NiO (R-3m) by DFT-PBEsol → elastic stiffness coefficient c44 104.5 GPa, largest local magnetic moment (spin contribution) 1.264 Bohr magnetons, Hill-averaged Poisson ratio 0.345, speed of sound (longitudinal, polycrystalline) 6.788 km/s, aggregate shear-wave velocity VS 3.301 km/s, θD from elastic constants 536.0 K [experiment: ordered moment 1.8 μB (NaCl type, rhombohedrally distorted, for Ni), Poisson's ratio 0.28 (single crystal, 298 K, Voigt-Reuss-Hill average of measured pseudocubic elastic constants), longitudinal speed of sound 6.58 km/s (trigonal, single crystal, 296 K, Hill average from single-crystal constants, ultrasonic pulse), transverse speed of sound 3.651 km/s (trigonal, single crystal, 296 K, Hill average from single-crystal constants, ultrasonic pulse), Debye temperature 579.2 K (trigonal, single crystal, 296 K, from elastic constants, ultrasonic pulse)]
cubic aluminum (Fm-3m, No. 225) by DFT-r2SCAN → elastic stiffness coefficient c44 50.54 GPa [experiment: C44 28.5 GPa (fcc)]
fcc palladium by DFT (LDA) → elastic stiffness coefficient c44 96.17 GPa, Hill-averaged Poisson ratio 0.377, speed of sound (longitudinal, polycrystalline) 5.010 km/s, aggregate shear-wave velocity VS 2.224 km/s, θD from elastic constants 309.5 K [experiment: C44 71.73 GPa (fcc, single crystal, 300 K, adiabatic), Poisson's ratio 0.39 (fcc), longitudinal speed of sound 4.57 km/s (ultrasonic), transverse speed of sound 1.958 km/s (298 K, quasi-isotropic), Debye temperature 275 K (fcc, calorimetric, approximate)]
rhombohedral GaSc2YN4 (R3m, No. 160) by PET-OMAD-S (machine-learned potential) → elastic stiffness coefficient c44 79.94 GPa, Hill-averaged Poisson ratio 0.295, speed of sound (longitudinal, polycrystalline) 7.504 km/s, aggregate shear-wave velocity VS 4.048 km/s, θD from elastic constants 596.7 K